## cubic Ge3N4 in I-43d
PET-MAD-S 1.6 (machine-learned potential) results
B0: 206 GPa
experiment: Ge3N4 (Fd-3m): bulk modulus = 322 GPa (laser ultrasonics)

## HfSi5N8 in R-3m
PET-OMat-S (machine-learned potential) results
B0: 248 GPa

## cubic K2AgNiF6 in Fm-3m
SevenNet-0 (machine-learned potential) results
B0: 63 GPa

## CsCl-type ZrCu
DFT (PBEsol) results
B0: 130 GPa
experiment: ZrCu (amorphous): bulk modulus = 101.2 GPa